r2SCAN gives orthorhombic RuB2 (+0.5% biaxial strain in the (100) plane) a distance from B to its farthest first-shell neighbor of 1.886 angstrom and a strain perpendicular to the (100) plane of -0.344 %. When LiO (P63/mmc) is measured, the volume is 8.37 Å³/atom (diffraction). LAK gives LiO (P-62m) a volume per atom of 8.1 Å^3/atom.